First-principles data

1. As4In2Sr3 (space group Pnnm, no. 58): HSE06 calculated minimum vertical gap between the valence and conduction bands 0.79 eV
2. CuRb2Se4Ta (space group F222, no. 22): r2SCAN+rVV10 density 5.02 g/cm^3, E_hull (compound itself excluded from the hull) -6 meV per atom, atomization energy per atom 4.23 eV/atom
3. Sillén-type BaBiBrO2 (space group Cmcm, no. 63): r2SCAN+rVV10 density 6.71 g/cm^3, atomization energy per atom 4.58 eV/atom
4. GeH2MnO4 (space group Fdd2, no. 43): r2SCAN+U highest magnetic moment on any atom 4.20 μ_B, saturation magnetic polarisation J_s 0.00 T, energy gain of the FM state over the most stable alternative spin configuration -12 meV per magnetic atom
5. calcium metaborate (space group I-4, no. 82): PBE net spin moment 0.00 μ_B/atom
6. Rh15Sm2 (space group C2/m, no. 12): PBE V/N 16.1 Å³ per atom
7. CuK2Mn3P3 (space group P4/nmm, no. 129): r2SCAN V/N 19.9 Å³ per atom
8. CuF6Ga (space group P321, no. 150): PBE density 4.52 g/cm^3, E_hull (compound itself excluded from the hull) 46 meV per atom, atomization energy per atom 3.56 eV/atom
9. AuTeU (space group Pnma, no. 62): r2SCAN net spin moment 1.00 μ_B/atom
10. Cs2NiSe2 (space group P-1): r2SCAN+rVV10 density 4.81 g/cm^3, atomization energy per atom 3.34 eV/atom
11. CoNa2O3 (space group C2/m, no. 12): r2SCAN+U density 4.21 g/cm^3, E_hull (compound itself excluded from the hull) 43 meV per atom
12. AgS (space group Cmce, no. 64): HSEsol calculated VBM–CBM gap 2.01 eV
13. CrBe2 (space group P63/mmc): PBE V/N 9.0 Å³ per atom
14. lithium iron arsenide (space group P-62m, no. 189): PBE V/N 14.6 Å³ per atom [experiment: LiFeAs (P4/nmm): volume 14.94 Å³/atom (100 K, diffraction)]
15. K2PdI4 (space group P4/mmm): PBEsol E_form -0.92 eV/atom
16. BBeNi3Tm (space group P6/mmm, no. 191): PBE (remark: 4f moments left out) net spin moment 0.00 μ_B/atom
17. uranium dioxide (space group Cmce, no. 64): r2SCAN+U density 10.88 g/cm^3 [experiment: UO2 (uraninite, Fm-3m): density 11 g/cm³ (mineral, from specific gravity)]
18. B2C2Mg (space group Pmma, no. 51): r2SCAN density 2.48 g/cm^3, atomization energy per atom 6.04 eV/atom
19. FeMnO4Y (space group Imma, no. 74): r2SCAN density 4.99 g/cm^3, E_hull (compound itself excluded from the hull) 132 meV per atom, atomization energy per atom 5.78 eV/atom
20. MnO2 (space group I4/m): r2SCAN+U density 4.27 g/cm^3, E_hull (compound itself excluded from the hull) 8 meV per atom [experiment: density 4.21 g/cm³ (α)]
21. CrO3Pb (space group Pm-3m, no. 221): r2SCAN V/N 11.4 Å³ per atom
22. KLiS (space group P2_13, no. 198): r2SCAN net spin moment 0.00 μ_B/atom
23. BFLiO4P (space group Cc, no. 9): r2SCAN density 2.48 g/cm^3, E_hull (compound itself excluded from the hull) 30 meV per atom, atomization energy per atom 5.52 eV/atom
24. AuRb2Sb (space group Cmcm, no. 63): r2SCAN+rVV10 density 5.56 g/cm^3, E_hull (compound itself excluded from the hull) -36 meV per atom, atomization energy per atom 2.64 eV/atom
25. indium bismuthide (space group P4/nmm, no. 129): PBE net spin moment 0.00 μ_B/atom
26. BCoO3 (space group R-3c, no. 167): r2SCAN+U V/N 7.8 Å³ per atom
27. NiZr3S6 (space group R-3), double counting: fixed, kelvin: 600: PBEsol+DMFT at 600 K with a fixed double counting, paramagnetic DMFT spectral gap in the paramagnetic state 0.0 eV, DMFT mass enhancement 1/Z 1.9, DMFT Sommerfeld coefficient per mole of formula units 11.9 mJ/(mol K²), maximum persistent local moment μ_loc (one Cartesian component, paramagnetic DMFT) 0.5 μ_B, largest equal-time local moment along one axis in DMFT 1.07 μ_B
28. EuO6Sc2Th (space group Pmc2_1, no. 26): r2SCAN V/N 13.2 Å³ per atom
29. Cl2Lu3NaO4 (space group Cmcm, no. 63): PBE V/N 19.0 Å³ per atom
30. AlAuMg (space group Pnma, no. 62): r2SCAN E_form -0.52 eV/atom
31. TcPt (space group P-6m2): r2SCAN E_form -0.07 eV/atom
32. AcGeNO2 (space group P2_1, no. 4): r2SCAN V/N 16.1 Å³ per atom